crystal; symmetry; case; measured; theory; remark; result
CaAg2; Imma; Y substituting for Ca, 1 in 8; -; hybrid DFT (HSE06); -; energy of substitution 0.1 eV
Cd2SnBr6; #12; -; -; r2SCAN+D3(BJ); -; ΔHf -1.1 eV atom⁻¹
Fr9BiSb2; #71; -; -; optB88-vdW; doubtful: it includes the strain energy of another functional's geometry; ΔHf -0.4 eV atom⁻¹
Ni2Au3CuSn6; P-31m; (11-20) surface, 10.7 Å film; -; HSE12; -; workfunction 4.5 eV
K2HgCl4; C2/m; (001) surface, 6.9 Å film; -; HSEsol; -; ionization energy 6.9 eV
ScTi7Ni4; Cm; close pair; -; SG4; -; density of electronic states g(E) within roughly 0.4 eV on either side of the Fermi level 1.367 states/eV per atom
NaBTiO4; I-4; -; -; hybrid DFT (HSE06); -; theoretical smallest valence-to-conduction band gap at the same k-point 6.031 eV
WMo3SSe7; #156; -; -; evGW0@r2SCAN; -; "theoretical largest Eg near the Fermi energy 1.147 eV; theoretical occupied-unoccupied gap 1.147 eV"
Pd2In; #12; neutral Pd vacancy defect (next to 6 In and 6 Pd), calculated in a cell of 36 atoms; -; r2SCAN+D3(BJ); -; density of electronic states g(E) within roughly 0.4 eV on either side of the Fermi level 0.328 states/eV per atom
Si35C33O2; P1; middle pair; -; hybrid DFT (HSE06); doubtful: the cells may differ in a second way, such as a distortion that only some of them made, so their differences needn't come from the stated change; "theoretical largest Eg near the Fermi energy 1.142 eV; theoretical occupied-unoccupied gap 0.495 eV"
Sc4Ru2NiGa; #166; neutral Ga vacancy defect, calculated in a cell of 32 atoms; -; WC; -; density of electronic states g(E) within roughly 0.4 eV on either side of the Fermi level 0.558 states/eV per atom
LTO La2CuO4; -; S incorporated on the O sublattice (6-fold site), sublattice concentration 1/16; -; DFT (r2SCAN); -; density of electronic states g(E) within roughly 0.4 eV on either side of the Fermi level 0.136 states/eV per atom
FeCo2Pd2; #2; -; -; SOGGA; -; net magnetization 1.4 μB/atom
ilmenite-type CaSnO3; -; Sc incorporated on the Sn sublattice, sublattice concentration 1/8; undoped CaSnO3 (R-3): band gap 4.4 eV (powder, optical absorption); hybrid DFT (HSE06); -; "theoretical largest Eg near the Fermi energy 4.297 eV; theoretical occupied-unoccupied gap 0.429 eV; net spin magnetic moment per cell 1 μ_B; maximum atom-resolved spin moment 0.210 μ_B"
tetragonal SrTiO3; -; Y incorporated on the Sr sublattice, sublattice concentration 1/8; -; DFT (r2SCAN); -; energy of substitution -0.4 eV
YPt2Sn; -; (10-10) film, about 12 Å thick, with Au for the outermost Pt; -; DFT-PBEsol; -; density of electronic states g(E) within roughly 0.2 eV on either side of the Fermi level 0.481 states/eV per atom
Pd3Ni7; #12; -; -; PET-OMat-S (machine-learned potential); without LO-TO splitting; highest optical phonon frequency at Γ 261 cm^-1
AgAl; #12; (100)-oriented surface, 12.2 Å slab; -; DFT (r2SCAN); -; workfunction 4.4 eV
FePt5Zn4; #123; (110)-oriented surface, 6.0 Å slab; -; HISS; -; theoretical bandgap 0.0 eV
CaBi2F8; #139; (100)-oriented surface, 8.4 Å slab; -; r2SCAN+SOC; -; ionization energy 8.6 eV
ZnSnO3; #160; free-standing 2D crystal, 1-layer; ZnSnO3 (phase not stated): band gap 3.5 eV (1e+20 carriers per cm³); HSE06+D3(BJ); -; theoretical bandgap 0.3 eV
WMo5Al2; P-4m2; -; -; HSEsol; -; density of electronic states g(E) within roughly 0.4 eV on either side of the Fermi level 0.350 states/eV per atom
Nb2Mn3Ir; P63/mmc; neutral Mn-on-Nb antisite, 36-atom cell; -; r2SCAN+rVV10; doubtful: the moment doesn't fit the electron count, so bands are partly filled on this k-mesh; "net spin magnetic moment per cell 37.12 μ_B; maximum atom-resolved spin moment 3.763 μ_B"
Pd2AuSi4; #166; (10-11)-oriented surface, 10.0 Å slab; -; hybrid DFT (HSE06); -; workfunction 4.9 eV